DFT results

When a Eu-for-K substitution in Cl2KTl (R3m) (1 out of 7) is calculated with HSE06, the computed widest gap near the Fermi level is 2.231 eV, the computed gap between filled and empty levels is 0.965 eV, the net spin moment of the cell is 8 μB and the largest spin moment on one atom is 6.923 μB. We ran HSE06 on a neutral Cu interstitial in GaAlSb2 (R3m) (32-atom cell) and found that its computed widest gap near the Fermi level is 0.572 eV and its computed gap between filled and empty levels is 0.000 eV. In the lab, undoped LiO (P63/mmc) shows an optical gap of 3.0 eV (powder, 295 K, UV/Vis diffuse reflectance). When a Cu-for-Li substitution (site 2 of 2) in Föppl-structure lithium peroxide (x_Cu = 2.78%) is calculated with vdW-DF3-opt2, the computed widest gap near the Fermi level is 1.572 eV and the computed gap between filled and empty levels is 0.000 eV. When Mg3S7SeZn5 (P3m1) is calculated with B3LYP, the computed widest gap near the Fermi level is 3.279 eV and the computed gap between filled and empty levels is 3.279 eV. When alpha-lanthanum metaborate is calculated with DD-r2SCANH, the computed widest gap near the Fermi level is 9.282 eV and the computed gap between filled and empty levels is 9.282 eV. We ran DSH on ZnSiO3 (zinc metasilicate) (Ibam) and found that its computed widest gap near the Fermi level is 8.004 eV and its computed gap between filled and empty levels is 8.004 eV. When a neutral Cd-on-Zn antisite defect (site 5 of 5) in Cd2MgO8Zn5 (Pm) (supercell of 32 atoms) is calculated with optPBE-vdW, the computed widest gap near the Fermi level is 0.388 eV and the computed gap between filled and empty levels is 0.388 eV. In the lab, Al2S3 (wurtzite) shows a band gap of 4.1 eV (298 K). When Al2S3 (I41md) is calculated with B3PW91, the computed widest gap near the Fermi level is 4.706 eV and the computed gap between filled and empty levels is 4.706 eV. When a neutral S vacancy (site 6 of 9) in a sheet of W2Mo3S9Se (30-atom cell) is calculated with HISS, the computed widest gap near the Fermi level is 1.712 eV and the computed gap between filled and empty levels is 1.712 eV. We ran HSE06 on Br substituting for Te in Pb3S2Te (P-1) (1 in 4) and found that its computed widest gap near the Fermi level is 0.820 eV and its computed gap between filled and empty levels is 0.000 eV. Measurements on undoped AlSb (zincblende, F-43m) find a band gap of 1.58 eV (300 K). We ran HSE06 on a Cr-for-Al substitution in cubic aluminum antimonide (1 out of 16) (remark: doubtful: the step to a band edge, which was taken from another method's bands, may not hold here) and found that its computed widest gap near the Fermi level is 0.773 eV. We ran HSE06 on BiCa2K2Sb (P4mm) and found that its computed widest gap near the Fermi level is 1.769 eV and its computed gap between filled and empty levels is 1.769 eV.